Simulation summary

* Ti4NH3 [R-3m]: r2SCAN volume 9.2 Å³/atom
* Ba2Ca(BO3)2 [C2/m]: r²SCAN+rVV10 volume 13.6 Å³/atom [measured: volume = 13.76 Å³/atom (diffraction)]
* FeCoGa4 [I4/mmm]: r2SCAN volume 15.1 Å³/atom
* Hf24Zr8N [C2], no spin: r2SCAN volume 22.1 Å³/atom
* Mg8Hg8Zn16TeSe31 [Cm]: HSEsol volume 24.9 Å³/atom
* Bi2MgSnO6 [P21/c]: r²SCAN+rVV10 volume 12.6 Å³/atom
* Ag2VO2(AsO4) [P-1]: r2SCAN volume 13.1 Å³/atom
* MgTeO4 [P21/c]: HSEsol volume 10.9 Å³/atom